With PBEsol, we obtain for tetragonal CaAgPO4 [No. 82] (remark: without LO-TO splitting) a highest phonon wavenumber at q = 0 (without LO–TO splitting) of 985 cm-1.
Calculations on orthorhombic MgCd2Se3 [No. 36] with r²SCAN (remark: without LO-TO splitting) yield a highest phonon wavenumber at q = 0 (without LO–TO splitting) of 280 cm-1.
Calculations on tetragonal WCo2Cu [No. 139] with HSE06 (remark: doubtful: a missing or small moment may come from starting with too little spin, or none; without LO-TO splitting) yield a highest phonon wavenumber at q = 0 (without LO–TO splitting) of 276 cm-1.
With PET-OMat-S (machine-learned potential), we obtain for CaCrMnP2 [I-4m2] (+1.5% biaxial strain in the (100) plane) (remark: without LO-TO splitting) a highest phonon wavenumber at q = 0 (without LO–TO splitting) of 390 cm-1.
Calculations on orthorhombic ordered BaSe0.25Te0.75 [No. 47] (biaxially strained by -0.8% in the (001) plane) with r2SCAN+D4 (remark: without LO-TO splitting) yield a highest phonon wavenumber at q = 0 (without LO–TO splitting) of 123 cm-1.
Calculations on tetragonal In3AuAs4 [No. 121] with PET-OMAD-S (machine-learned potential) (remark: without LO-TO splitting) yield a highest phonon wavenumber at q = 0 (without LO–TO splitting) of 211 cm-1.
With r²SCAN, we obtain for cubic SiC2N4 [No. 224] (pressurized to 2 GPa) (remark: without LO-TO splitting) a highest phonon wavenumber at q = 0 (without LO–TO splitting) of 2497 cm-1.
Calculations on YCo2NiB [P4/mmm] (on the lattice of YRh2NiB) with r²SCAN (remark: without LO-TO splitting) yield a highest phonon wavenumber at q = 0 (without LO–TO splitting) of 590 cm-1.
Calculations on monoclinic Sr2ThLi2Te5 [No. 12] with SevenNet-l3i5 (machine-learned potential) (remark: without LO-TO splitting) yield a highest phonon wavenumber at q = 0 (without LO–TO splitting) of 312 cm-1.
With PBEsol, we obtain for Sr3AlO [Pm-3m] (remark: without LO-TO splitting) a highest phonon wavenumber at q = 0 (without LO–TO splitting) of 230 cm-1.
With r²SCAN, we obtain for cubic Fr2ScInI6 [No. 225] (fixed Fr2YInI6 cell) (remark: without LO-TO splitting) a highest phonon wavenumber at q = 0 (without LO–TO splitting) of 182 cm-1.
With PET-OMAD-S (machine-learned potential), we obtain for rhombohedral ordered PbS0.75Te0.25 [No. 160] (remark: without LO-TO splitting) a highest phonon wavenumber at q = 0 (without LO–TO splitting) of 237 cm-1.
Calculations on GeSi5C2 [Amm2] with HSE06 (remark: without LO-TO splitting) yield a highest phonon wavenumber at q = 0 (without LO–TO splitting) of 654 cm-1.
Calculations on Mg4SSeTe2 [Amm2] with PBEsol (remark: without LO-TO splitting) yield a highest phonon wavenumber at q = 0 (without LO–TO splitting) of 300 cm-1.
Calculations on cubic NaAg3ZrSe4 [No. 215] with PET-OMAD-S (machine-learned potential) (remark: without LO-TO splitting) yield a highest phonon wavenumber at q = 0 (without LO–TO splitting) of 272 cm-1.
Experiment gives ZnMoO4 (P2/c) a highest zone-centre phonon of 878 cm⁻¹ (powder, FT-Raman). Calculations on monoclinic zinc molybdate [No. 14] with HSE06 (remark: without LO-TO splitting) yield a highest phonon wavenumber at q = 0 (without LO–TO splitting) of 1038 cm-1.